Simulation summary

orthorhombic Co8PtFe2Mn in Pmm2; LDA; calculated band gap Eg: 0.0 eV
alpha-cesium chloride in Pm-3m, at 0.5 GPa; GW (G0W0 from LDA); calculated band gap Eg: 7.9 eV; vs measured: CsCl (Pm-3m) at ambient pressure: band gap = 8.3 eV
2H-tin disulfide in P-3m1; PBE+D3; calculated band gap Eg: 1.4 eV; vs measured: band gap = 2.2 eV (298 K, direct)
orthorhombic Cu2PbO3 in Cmmm; r2SCAN+rVV10; calculated band gap Eg: 0.0 eV